With r²SCAN+rVV10, we obtain for a rhombohedral Y$_2$C (0001)/rhombohedral MoS$_2$ (0001) stack (remark: this method failed a lab check: work of separation) an interfacial work of separation of 1.78 J m-2.

Calculations on an orthorhombic CaTiO$_3$ (010)/orthorhombic SrBi$_2$Ta$_2$O$_9$ (100) stack with r²SCAN+rVV10 yield a shortest interfacial contact distance of 1.96 Å and an interface dipole potential of -1.26 eV.

With r²SCAN with HSE06 band edges, we obtain for a Tm contact to AlGaSb$_2$ (110) (remark: this method failed a lab check: a barrier's change between two contacts on one III–V crystal; this method failed a lab check: a barrier's change between two nitrides or other such compounds on Si or Ge; 4f levels left out) an n-type Schottky barrier of 0.190 eV and a p-type Schottky barrier of 0.657 eV.

With r²SCAN+rVV10, we obtain for a cubic ZnS (110)/rhombohedral AgScO$_2$ (01$\bar{1}$2) stack an interfacial work of separation of 0.606 J m-2, a shortest interfacial contact distance of 2.04 Å and an interface dipole potential of 0.894 eV.

Calculations on an orthorhombic PdSi (101)/cubic GaAs (110) stack with r²SCAN+rVV10 yield a shortest interfacial contact distance of 2.47 Å and an interface dipole potential of 0.0527 eV.

With r²SCAN+rVV10 with HSE06 band edges, we obtain for the tetragonal ZnCN$_2$ (110)/orthorhombic Gd$_3$NbO$_7$ (111) heterointerface (remark: 4f levels left out) a barrier height for holes going from ZnCN$_2$ to Gd$_3$NbO$_7$ of 0.522 eV and a barrier height for electrons going from Gd$_3$NbO$_7$ to ZnCN$_2$ of 1.18 eV.

With r2SCAN meta-GGA, we obtain for L12 TiAl$_3$ (space group #221) an average volume per atom of 15.5 Å³ per atom.

Calculations on Fm-3m Au(111) on P63mc AlN(10-10) with r²SCAN+rVV10 (remark: this method failed a lab check: work of separation) yield an interfacial work of separation of 1.86 J m-2.

With r2SCAN meta-GGA, we obtain for Ga2Si2O7 (space group C2/m) a minimum matching area on Si(001) within 2% lattice mismatch of 237 Å² and a strain ε at the optimal simple lattice match with Si(001) of 17.5 %.

Calculations on trigonal SrZnO$_2$ (space group #152) with r2SCAN meta-GGA yield an average volume per atom of 15.2 Å³ per atom. Experimentally, SrZnO2 (Pnma) has a volume of 13.90 Å³/atom (diffraction).

Calculations on a hexagonal PtSb (10$\bar{1}$0)/hexagonal PdTe (10$\bar{1}$0) stack with r²SCAN+rVV10 yield an interfacial work of separation of 1.51 J m-2, a shortest interfacial contact distance of 2.77 Å and a Φ(PtSb) − Φ(PdTe) of -0.261 eV.

Calculations on Fm-3m Al(111) on Pnma Sr2Si(010) with r²SCAN+rVV10 with HSE06 band edges (remark: this method failed a lab check: a barrier's change between two metals on one substrate) yield an n-type Schottky barrier of 0.343 eV and a p-type Schottky barrier of 0.448 eV.